Simulation summary

We ran rVV10 on a sheet of Pd₂Te₂SeS in P3m1 (1 layer) (remark: doubtful) and found that its E_vac − EF is 6.10 eV.

We ran ωB97X on ZnGe2O5 in C2/c and found that its calculated E_gap is 9.02 eV.

We ran PET-OMat-S (machine-learned potential) on ZrTiV2Mo4N8 in C2/m and found that its volume is 10.0 A^3/atom.

We ran r2SCAN meta-GGA on Pt₃V in Pm3̄m and found that its cell parameter a is 3.899 Å. Experiment gives Pt3V (Pm-3m) a = 3.879 Å (diffraction).

When AlZnAu₂La in I4̄m2 is calculated with GGA-PBEsol (remark: without LO-TO splitting), the ω_max(Γ) is 254 1/cm.

When an Al dopant on a Zn site (4-fold site) in ZnCrSF₅ in P1 (1 in 4) is calculated with r2SCAN meta-GGA, the largest local magnetic moment (spin contribution) is 2.539 μB.

We ran HSE06 hybrid DFT on Pt substituting for Cu in La2Ni3CuAs4 in P-4m2 (1 in 4) and found that its electronic DOS in a window of about ±0.4 eV centered on the Fermi energy is 0.282 states/eV per atom.

When a neutral Ga vacancy (site 4 of 4) in Ti3Ga5 in Pmmm (32-atom cell, Ga-rich) is calculated with r²SCAN+SOC (remark: doubtful: it includes the strain energy of another functional's geometry), the energy of formation is 1.82 eV.

We ran HSE06 hybrid DFT on Mn₅MgSe₆ in P6̄2m and found that its largest local magnetic moment (spin contribution) is 4.551 μB.

We ran rVV10 on a sheet of TiSnSe2Te2 in P2/m (1 layer) (remark: doubtful) and found that its electronic DOS in a window of about ±0.2 eV centered on the Fermi energy is 0.540 states/eV per atom.

We ran sX-LDA on barium tellurate in P2₁/c and found that its calculated direct band gap is 4.100 eV.

We ran GGA-PBEsol on Al₄Ga₆As₅P₃Sb₂ in C2 and found that its effective mass of electrons is 0.09 m0.

We ran LDA (VWN) on Ni2CuIn in I4/mmm and found that its electronic DOS in a window of about ±0.2 eV centered on the Fermi energy is 0.365 states/eV per atom and its avg. Fermi velocity vF is 6.647 10⁵ m/s.

We ran B1WC on a Zn dopant on a Cu site in Cs₄Cu₂SbBi in Amm2 (12.5% Zn) and found that its calculated widest DOS gap near the Fermi level EF is 0.756 eV, its calculated E_gap (HOMO-LUMO) is 0.569 eV, its total spin magnetic moment of the cell is 1 μB and its largest local magnetic moment (spin contribution) is 0.078 μB.

We ran GGA-PBEsol on Co₃Hf₂Sc₂ in R3̄m and found that its E_form is -0.29 eV per atom.

We ran GGA-PBEsol on BiGaPt₂Zr₂ in I4̄2d (remark: without LO-TO splitting) and found that its ω_max(Γ) is 228 1/cm.